Computed values

[r²SCAN] HfZrO4 in Cmmm, (100) surface: surface energy = 1.19 J/m²
[HSE] ScTiO2(BO3) in No. 9: volume = 10.1 Å³ per atom
[r²SCANh] MgZnWO4F2 in P2/c: volume = 10.8 Å³ per atom
[r²SCAN with spin-orbit coupling] LuCuZn2Te4 in No. 160: spin splitting at the conduction edge in r2SCAN = 0.000 meV, linear coefficient of the conduction edge's spin splitting in r2SCAN = 0.24 eV Å, share of Rashba's pattern in the conduction edge's spins in r2SCAN = 61 %, share of the conduction edge's spins on one axis in r2SCAN = 99 %, overall share of the conduction edge's spins on one axis in r2SCAN = 44 %, valley splitting of the valence edge in r2SCAN = 0.000 meV
[HSE] CaB2O4 in Pbcn: calculated band gap = 7.03 eV
[r²SCAN] Sr2Ca2As2O in No. 139: formation energy = -1.98 eV per atom
[HSE] V2Ni2Ga2Ge7 in No. 44: volume = 19.1 Å³ per atom
[the Bethe-Salpeter equation (on r²SCAN's bands)] layered monoclinic germanium diselenide: binding energy of the lowest singlet exciton by the Bethe-Salpeter equation = 0.230 eV, height of the lowest singlet exciton above the lowest triplet = 126.9 meV, separation of the lowest singlet from the first that isn't dark = 28 meV
[GGA-PBEsol] Ti4SnC3 in No. 194, (0001) facet: surface energy = 2.04 J/m²
[r²SCAN+U] beryllium tungstate (BeWO4) in No. 141, temperature: 300, grain: 20: lattice thermal conductivity in its best direction at 300 K by the Boltzmann equation in r2SCAN+U = 24.20 W/(m K), mean lattice thermal conductivity with one isotope of each element at 300 K by the Boltzmann equation in r2SCAN+U = 23.02 W/(m K), share of the heat-carrying phonons' scattering that is by four-phonon collisions at 300 K by the Boltzmann equation in r2SCAN+U = 2.0 %, free path beyond which half of the heat is carried at 300 K by the Boltzmann equation in r2SCAN+U = 90.4 nm, lattice thermal conductivity along a at 300 K by the Boltzmann equation in r2SCAN+U = 24.20 W/(m K), lattice thermal conductivity along b at 300 K by the Boltzmann equation in r2SCAN+U = 24.20 W/(m K)
[r²SCAN] La2GeS in No. 166: formation energy = -1.71 eV per atom
[r²SCAN] CaPt3O6 in No. 65: mean linear thermal expansion at 300 K in the full quasi-harmonic approximation by r2SCAN = 5.3 10⁻⁶/K, share of the positive part of the expansion at 300 K that modes with a negative Grüneisen parameter cancel, by r2SCAN = 2 %, ratio of the lattice thermal conductivity to the linear expansion at 300 K in r2SCAN = 8.21 MW/m
[r²SCAN+U] Ti3O4 in No. 109: magnetic moment = 0.00 μB per atom
[r²SCAN+rVV10] lithium scandate (LiScO2) in No. 62, temperature: 300, grain: 20: lattice thermal conductivity along c at 300 K by the Boltzmann equation in r2SCAN = 5.38 W/(m K)
[r²SCAN] garnet-type calcium scandium germanate: volume = 12.2 Å³ per atom; vs experiment: volume 12.24 Å³/atom (diffraction)
[r²SCAN] Cu2ZnGeTeS3 in No. 8: lattice thermal conductivity in its best direction at 300 K by the Boltzmann equation in r2SCAN = 7.29 W/(m K)
[vdW-DF-cx] TaTe5 in No. 63: density = 7.61 g/cm³, energy above competing phases = 52 meV/atom, states at Fermi level = 0.49 per eV per atom
[r²SCAN] La2AlI3 in P-3m1: formation energy = -1.41 eV per atom
[HSE] Mo2SiO8 in C2: calculated least direct gap = 3.12 eV
[r²SCAN] Ni2GaAl2 in P-3m1: bulk modulus = 146 GPa
[r²SCAN] LiCu3H4 in No. 121, carriers: holes, per-atom: 0.1: superconducting temperature with 0.1 holes per atom in r2SCAN = 4.1 K, superconducting temperature by anisotropic theory with 0.1 holes per atom in r2SCAN = 4.0 K, electron-phonon coupling λ with 0.1 holes per atom in r2SCAN = 0.63, logarithmic mean energy of the phonons that couple with 0.1 holes per atom in r2SCAN = 18.5 meV
[GGA-PBEsol] CaY3Te4 in No. 221, wavelength: 555, thickness: 200: least plasma energy over polarisations = 5.02 eV, ratio of the second-greatest to the greatest of the three principal plasma energies = 1, reflectance at 555 nm = 15 %, plasmonic quality −ε1/ε2 at 555 nm = 0.00, lightness L* = 46, redness a* = 2
[r²SCAN] hexagonal WC in P-6m2: phonon-limited resistivity at 300 K = 12.8 μΩ cm; vs experiment: resistivity 19.2 μΩ cm (WC type)
[r²SCAN] Mn2Cu4Ga9 in No. 164: shear modulus = 47 GPa, Young's modulus = 121 GPa
[HSE] Tl2SiTe3 in No. 14: calculated band gap = 1.02 eV
[r²SCAN] Sr4GeSiB4O14 in No. 1: static dielectric constant = 8.8
[strained cells' levels (r²SCAN, without spin-orbit coupling)] ZnTeO4 in P2/c: holes' deformation potential = 3.0 eV
[GGA-PBEsol] Ag2Zn2Fe(PO4)3 in Cc: shear modulus = 38 GPa, Young's modulus = 105 GPa
[strained cells' levels (r²SCAN, without spin-orbit coupling)] antimony tribromide (SbBr3) in No. 62: holes' deformation potential = 0.9 eV
[r²SCAN] Rb2KAg9Au6 in No. 191, (11-23) facet: surface energy = 0.68 J/m²
[r²SCAN] ZrAl3C3 in No. 194: least plasma energy over polarisations = 0.94 eV, ratio of the second-greatest to the greatest of the three principal plasma energies = 1, share of sunlight that a flat surface absorbs = 57 %, transmittance of daylight through a film 200 nm thick = 4 %, plasmonic quality −ε1/ε2 at 555 nm = 0.00, reflectance at 555 nm = 26 %
[r²SCAN] PaRhGe in No. 62: volume = 19.0 Å³ per atom